Simulation summary

- triclinic Zn<sub>3</sub>CdHg<sub>2</sub>S<sub>6</sub> [P1]: DFT (LDA) (remark: doubtful: it includes the strain energy of another functional's geometry) formation energy per atom -0.65 eV atom⁻¹
- Al2PAs [I-42d]: rSCAN formation energy per atom -0.70 eV atom⁻¹
- Nb2Mn3Ge [P63/mmc]: DFT (LDA) (remark: doubtful: it includes the strain energy of another functional's geometry) formation energy per atom -0.29 eV atom⁻¹
- monoclinic CuHg<sub>2</sub>InSe<sub>4</sub> [Cm]: DFT-r2SCAN formation energy per atom -0.39 eV atom⁻¹
- triclinic ordered Ta<sub>0.25</sub>Nb<sub>0.75</sub>P<sub>2</sub> [P1]: DFT-r2SCAN formation energy per atom -0.76 eV atom⁻¹
- tetragonal ZnAs<sub>2</sub> (zinc diarsenide) [P4<sub>3</sub>2<sub>1</sub>2]: MS0 (remark: doubtful: it includes the strain energy of another functional's geometry) formation energy per atom -0.16 eV atom⁻¹ [experiment: ZnAs2 (P21/c): formation enthalpy = -0.2543 eV/atom (emf of a molten-salt cell)]
- trigonal HfCo<sub>2</sub>P<sub>2</sub> [P-3m1]: DFT-HSE06 (remark: doubtful: it includes the strain energy of another functional's geometry) formation energy per atom -0.70 eV atom⁻¹
- Ca3Ag2Zn [P4/mmm]: PET-MAD-S 1.6 (machine-learned potential) formation energy per atom -0.27 eV atom⁻¹
- orthorhombic Lu<sub>3</sub>In<sub>5</sub> [Cmmm]: r²SCAN+SOC (remark: doubtful: it includes the strain energy of another functional's geometry) formation energy per atom -0.47 eV atom⁻¹
- Ir6Rh6Ti3Al [Fmm2]: DFT-r2SCAN formation energy per atom -0.66 eV atom⁻¹
- hexagonal LaB<sub>4</sub>C<sub>4</sub> [P-6m2]: MS2 formation energy per atom -0.15 eV atom⁻¹
- monoclinic Sc<sub>8</sub>Rh<sub>4</sub>Co<sub>2</sub>NiPd [P2/m]: DFT-r2SCAN formation energy per atom -0.76 eV atom⁻¹
- tetragonal Cd<sub>2</sub>GeSiP<sub>4</sub> [I-4]: BEEF-vdW formation energy per atom -0.15 eV atom⁻¹
- spinel ZnGa2O4 [Fd-3m]: DFT-HSE06 formation energy per atom -1.92 eV atom⁻¹
- monoclinic Al<sub>8</sub>P<sub>5</sub>Bi<sub>2</sub>As [Pm]: MACE-MPA-0 (machine-learned potential) formation energy per atom -0.36 eV atom⁻¹
- tetragonal Cs<sub>4</sub>CaF<sub>5</sub> [I4/m]: r²SCAN+SOC formation energy per atom -2.98 eV atom⁻¹